DFT results

Within PET-OMat-S (machine-learned potential), HgZn3S4 in P3m1 (-1.5% biaxial strain in the (0001) plane) is found to have a volume of 21.3 Å^3/atom.
CdPt7 in Fm-3m was studied in PET-OMat-S (machine-learned potential), where its volume equals 16.0 Å^3/atom.
Fe4Co3Pt in Cmmm (+2% uniaxial deformation along [010]) was studied in MACE-MPA-0 (machine-learned potential), where its volume equals 12.4 Å^3/atom.
ordered Hf0.25Zr0.75O2 in Pmm2 ((100) plane strained biaxially by +1.6%) was studied in DFT (PBEsol), where its volume equals 11.2 Å^3/atom.
Within SevenNet-0 (machine-learned potential), Mg3Cd4HgSe8 in Pm ((010) plane strained biaxially by +1%) is found to have a volume of 29.2 Å^3/atom.
wurtzite indium(III) phosphide was studied in AM05, where its volume equals 25.9 Å^3/atom. Experimentally, InP (F-43m) has a volume of 25.41 Å³/atom (diffraction).
RuCo11 in Pmm2 ((001) plane strained biaxially by -2%) was studied in DFT (PBE), where its volume equals 10.9 Å^3/atom.
ordered Hf0.5Zr0.5N in P4/mmm was studied in DFT (PBE), where its volume equals 11.9 Å^3/atom.
MgAl3B8 in Pmmm ((001) plane strained biaxially by +1.2%) was studied in DFT (PBE), where its volume equals 8.9 Å^3/atom.
Within DFT (PBE), LiAlCr4S8 in F-43m is found to have a volume of 18.1 Å^3/atom.
Within PET-MAD-S 1.6 (machine-learned potential), Au4CuAgSn6 in P3m1 (+0.5% uniaxial deformation along [0001]) is found to have a volume of 22.3 Å^3/atom.
Within PET-MAD-S 1.6+D3(BJ) (machine-learned potential), Sn3S5Se in P3m1 ((0001) plane strained biaxially by +1.5%) is found to have a volume of 23.8 Å^3/atom.
wurtzite beryllium sulphide in P63mc was studied in DFT (PBE), where its volume equals 14.5 Å^3/atom.
ordered ZnS0.75Te0.25 in Cm was studied in DFT (r2SCAN), where its volume equals 21.7 Å^3/atom.
Within SevenNet-0 (machine-learned potential), Sr2BiTaO6 in Pmm2 is found to have a volume of 17.5 Å^3/atom.
Within DFT (PBEsol), GeSb2Se2Te2 in R-3m ((0001) plane strained biaxially by +3%) is found to have a volume of 27.0 Å^3/atom.
Ga3PAs2 in Cm was studied in GFN1-xTB (tight binding), where its volume equals 23.5 Å^3/atom.
Within PET-OMat-S (machine-learned potential), Sn6SSe3Te2 in C2/m ((001) plane strained biaxially by +1.2%) is found to have a volume of 29.3 Å^3/atom.
CaFeF4 in I4/mcm (-1.2% biaxial strain in the (001) plane) was studied in MACE-MPA-0 (machine-learned potential), where its volume equals 13.0 Å^3/atom.
Within DFT (LDA), ordered Sc0.5In0.5N in P4/mmm (+1% uniaxial deformation along [110]) is found to have a volume of 11.7 Å^3/atom.
Mg3ZnSe4 in P4/mmm was studied in PBE+D3, where its volume equals 19.9 Å^3/atom.
TlBe2BO3F2 in R32 was studied in PET-MAD-S 1.6 (machine-learned potential), where its volume equals 12.4 Å^3/atom. Experimentally, it has a volume of 12.60 Å³/atom (293 K, diffraction).
Within PET-MAD-S 1.6 (machine-learned potential), cubic perovskite KSnI3 in Pm-3m (at 2 GPa) is found to have a volume of 42.8 Å^3/atom.
Within DFT (PBE), CuInSSe in R3m is found to have a volume of 23.5 Å^3/atom.
Within DFT (PBE), ordered Sc0.5Al0.5N in R-3m is found to have a volume of 10.0 Å^3/atom.
bcc sodium was studied in DFT (PBEsol), where its volume equals 35.9 Å^3/atom. Experimentally, it has a volume of 37.98 Å³/atom (78 K, diffraction).
SnGe2SiO8 in Cmm2 was studied in DFT (PBEsol), where its volume equals 9.7 Å^3/atom.
LiAg2Sn in Pm-3m was studied in DFT (r2SCAN), where its volume equals 18.2 Å^3/atom. Measurements on LiAg2Sn (Fm-3m) find a volume of 17.90 Å³/atom (293 K, diffraction).
TiTaMo6 in P4/mmm was studied in DFT (PBE), where its volume equals 16.0 Å^3/atom.
Within PET-MAD-S 1.6 (machine-learned potential), stannite-type CZTSe is found to have a volume of 23.2 Å^3/atom. Measurements on it find a volume of 22.93 Å³/atom (diffraction).
Within DFT (PBEsol), TaMo2WAs6 in Cm is found to have a volume of 17.3 Å^3/atom.
Within Stillinger-Weber (force field), Cd3SSe2 in Cm (-0.5% uniaxial deformation along [001]) is found to have a volume of 26.6 Å^3/atom.